{"formula": "rutile HfO2", "sg": "P42/mnm", "xc": "GGA-PBE", "volume [Å³ per atom]": 12.5, "experiment": "HfO2 (P21/c): volume = 11.53 Å³/atom (diffraction)"}
{"formula": "ordered PdGe0.375Si0.625", "sg": "Cm, #8", "xc": "GGA-PBE", "density of states within about 0.4 eV of the Fermi level [states/eV per atom]": 0.267}